DFT results

Crystal  Symmetry  System  Theory  Remark  Result  lab value
LaAlCl6  Fm-3m  -  PET-MAD-S 1.6 (machine-learned potential)  -  cell volume per atom 33.1 Å³/atom  -
CaZrIr2  P4/mmm  -  LDA  doubtful  N(E) within ~0.2 eV of E_F 0.397 states/eV per atom; ⟨v_F⟩ 5.051 10⁵ m/s  -
bismuth trisulfide (Bi2S3)  P21/m  -  HSE06  doubtful: it relaxed to a cell whose proportions differ from the given one's by over 8%  cell volume per atom 29.7 Å³/atom  Bi2S3 (Pnma): volume = 25.36 Å³/atom (diffraction)
ZnFe7N2  I4/mmm  -  LDA  doubtful: it includes the strain energy of another functional's geometry  formation enthalpy -0.12 eV per atom  -
RbIF2  C2/m  -  PBEsol  -  theoretical E_gap 1.98 eV  -
MgZn2O3  I4/mmm  biaxial ε_∥ = +2.25%, (001) plane  LAK  -  cell volume per atom 10.1 Å³/atom  -
MgRh5  P-62m  on the lattice of MgCu5  r²SCAN+D3(BJ)  -  theoretical E_gap 0.00 eV  -
V6PtSi  Pm-3  -  PBEsol  -  cell volume per atom 13.0 Å³/atom  -
NbW3CN3  Amm2  -  PBEsol  -  Θ_D (elastic) 614.4 K  -
BeAl2SiN4  I-42m  -  OFR2  doubtful  directional harmonic mean hole mass ⟨1/m_h*⟩⁻¹ 0.706 m0  -
HgZn3SeTe3  R3m  -  r2SCAN  -  cell parameter a 4.321 Å; unit-cell parameter c 42.59 Å; volumetric mass density 6.212 g/cm^3; mean nearest-neighbor separation 2.604 Å; smallest first-neighbour distance of zinc 2.453 Å; maximum distance from Zn to its first-shell neighbors 2.650 Å  -
dihafnium nitride (Hf2N)  I41/amd  in the Ti2N lattice  r2SCAN  without LO-TO splitting  highest optical phonon frequency at Γ 752 cm-1  -